When rhombohedral Mn3Fe(PO4)6 (R3) is calculated with r2SCAN+U, the cell volume per atom is 12.0 A^3/atom. We ran r2SCAN+U on monoclinic rubidium sodium manganese oxide Rb2NaMnO4 (P21/m) and found that its cell volume per atom is 17.3 A^3/atom. Measurements on it find a volume of 17.55 Å³/atom (293 K, diffraction). We ran DFT-r2SCAN on LaAlSn (I41md) and found that its cell volume per atom is 27.0 A^3/atom. When Cu2Au2Zn3 (R-3m) is calculated with DFT-r2SCAN, the cell volume per atom is 14.3 A^3/atom. We ran DFT-r2SCAN on tetragonal intermetallic PtCuIn4 (P4/mmm) and found that its cell volume per atom is 21.4 A^3/atom. When cubic intermetallic HfIrCu4 (F-43m) is calculated with DFT-r2SCAN, the cell volume per atom is 13.1 A^3/atom. When HfNi4Zn (F-43m) is calculated with DFT-r2SCAN, the cell volume per atom is 12.4 A^3/atom. We ran DFT-r2SCAN on Mg14AgIn (P4/mmm) and found that its cell volume per atom is 21.9 A^3/atom. When monoclinic lithium erbium yttrium selenide Li3ErY2Se6 (C2/m) is calculated with DFT-r2SCAN, the cell volume per atom is 23.0 A^3/atom. We ran DFT-r2SCAN on InF3 (Pnma) and found that its cell volume per atom is 11.4 A^3/atom. Experiment gives InF3 (R-3c) a volume of 15.19 Å³/atom (diffraction). When tetragonal intermetallic SrAgSn3 (I4mm) is calculated with DFT-r2SCAN, the cell volume per atom is 28.1 A^3/atom. When Y2NiGa (P21/m) is calculated with DFT-r2SCAN, the cell volume per atom is 21.9 A^3/atom.